First-principles data

compound & symmetry & system & method & mean atomic volume [Å^3/atom] & observed \\
\hline
hcp silver & P6_3/mmc & - & GGA-PBEsol & 16.7 & volume = 17.81 Å³/atom (diffraction) \\
W3MoTe8 & Pm & - & PBE+D3(BJ) & 24.6 & - \\
Ta2N (ditantalum nitride) & P-31m & - & PET-OMat-S (machine-learned potential) & 13.5 & - \\
BaGe2O5 (barium digermanate) & P-1 & - & r²SCAN & 12.4 & - \\
Pt4Au3 & R3m & +3% uniaxial strain along [0001] & DFT-LDA & 15.7 & - \\
ordered Mg0.5Zn0.25Hg0.25S0.25Te0.75 & Pmm2 & (001) in-plane biaxial strain of +1% & MACE-MPA-0 (machine-learned potential) & 31.4 & - \\
KCu4Se3 & P4/mmm & -1.2% uniaxial strain along [100] & GGA-PBEsol & 18.8 & - \\
B2 IrAl & - & - & GGA-PBE & 13.7 & - \\
Pb2TaTiO6 & Fm-3m & - & MACE-MPA-0 (machine-learned potential) & 13.3 & - \\
CrB-type CuZr & - & - & GGA-PBEsol & 16.9 & - \\
ordered Sn0.5Ge0.25Si0.25 & P-4m2 & P = 3 GPa & GFN1-xTB (tight binding) & 26.8 & - \\
NaCu3O2 & R-3m & - & GGA-PBEsol & 14.3 & - \\
ordered Hf0.5Zr0.5O2 & Pc & (010) in-plane biaxial strain of +1% & PET-OMat-S (machine-learned potential) & 11.6 & - \\
CoNi3Sn4 & R3 & - & DFT-LDA & 15.2 & - \\
CsAlO2 (cesium aluminate) & Fd-3m & - & CHGNet 0.3.0 (machine-learned potential) & 17.3 & volume = 16.60 Å³/atom (diffraction) \\
TiPdSi2 & P2_1/m & (100) in-plane biaxial strain of +1.2% & DFT-LDA & 14.6 & - \\
Li4RuCo3O8 & R-3m & - & PBE+U & 9.3 & - \\
ordered MnSe0.5Te0.5 & P2/m & - & vdW-DF-cx & 21.1 & - \\
FePt9 & P-6m2 & - & PET-OMat-S (machine-learned potential) & 15.4 & - \\
Pd4Cu5Sn3 & P3m1 & - & DFT-LDA & 14.4 & - \\
Ti5S8 & C2/m & -1.2% biaxial strain in the (001) plane & r²SCAN & 17.8 & - \\
Bi2Te2Se & R3m & -1.6% [1-100] uniaxial strain & PET-OMat-S+D3(BJ) (machine-learned potential) & 31.9 & - \\
ZrSiGe & F222 & - & r²SCAN & 17.3 & - \\
LuOs3B2 & P6/mmm & - & PET-MAD-S 1.6 (machine-learned potential) & 13.1 & volume = 13.16 Å³/atom (diffraction) \\
Pt3TeSSe4 & Cm & P = 3 GPa & DFT-LDA & 19.4 & - \\
ordered Mg0.25Cd0.75S & R3m & +1.6% [0001] uniaxial strain & GGA-PBEsol & 24.4 & - \\
CoAgB2 & Amm2 & - & GGA-PBE & 10.3 & - \\
La3Ti2N3O4 & I-4m2 & P = 4 GPa & GGA-PBEsol & 12.7 & - \\
Co3Pd4Ni3 & Cm & -1.6% [100] uniaxial strain & PET-OMat-S (machine-learned potential) & 12.7 & - \\
ordered BaSc2Hf0.5Zr0.5O6 & Pm & P = 16 GPa & MACE-MPA-0 (machine-learned potential) & 12.0 & - \\
Au4Ag5Sn3 & P3m1 & - & PET-OMat-S (machine-learned potential) & 19.8 & - \\
rock-salt cadmium telluride & - & - & r²SCAN & 28.0 & CdTe (F-43m): volume = 34.01 Å³/atom (diffraction) \\